Crystal, Space group, Case, Theory, Result, observed
φ-AgIn2, I4/mcm, "point defect Au_In, 1 in 16", HSEsol, electronic DOS in a window of about ±0.4 eV centered on the Fermi energy 0.323 states/eV per atom, -
monoclinic TaNbWCo9, C2, "substitutional vanadium impurity at the Nb site, 1 in 4", hybrid DFT (HSE06), electronic DOS in a window of about ±0.4 eV centered on the Fermi energy 0.444 states/eV per atom, -
orthorhombic MgFeCr4O8, Imm2, "point defect V_Cr^{×} (site 1 of 2), 28-atom cell", hybrid DFT (HSE06), electronic DOS in a window of about ±0.4 eV centered on the Fermi energy 0.012 states/eV per atom; total spin magnetic moment of the cell 6 Bohr magnetons; largest local magnetic moment (spin contribution) 3.957 Bohr magnetons, -
Sr3Ti2AlO9, P-3m1, -, BEEF-vdW, electronic DOS in a window of about ±0.4 eV centered on the Fermi energy 0.389 states/eV per atom, -
cubic Ca6Ag16N, Im-3m, "point defect Hf_Ca, 1 in 12", DFT (PBEsol), electronic DOS in a window of about ±0.4 eV centered on the Fermi energy 0.408 states/eV per atom, -
Co2B, I4/mcm, -, hybrid DFT (HSE06), electronic DOS in a window of about ±0.4 eV centered on the Fermi energy 0.236 states/eV per atom; DOS spin polarization near EF -23.74 %; largest local magnetic moment (spin contribution) 1.673 Bohr magnetons, "ordered moment 0.8 μB (tetragonal CuAl2-type, for Co)"
RuAg2S2F4, C2/m, -, r2SCAN+rVV10, electronic DOS in a window of about ±0.4 eV centered on the Fermi energy 0.257 states/eV per atom; DOS spin polarization near EF -32.29 %; largest local magnetic moment (spin contribution) 1.253 Bohr magnetons, -
tetragonal Nb3Si2, P4/mbm, "point defect Li_Si, 6.25% Li", DFT (r2SCAN), electronic DOS in a window of about ±0.4 eV centered on the Fermi energy 0.495 states/eV per atom, -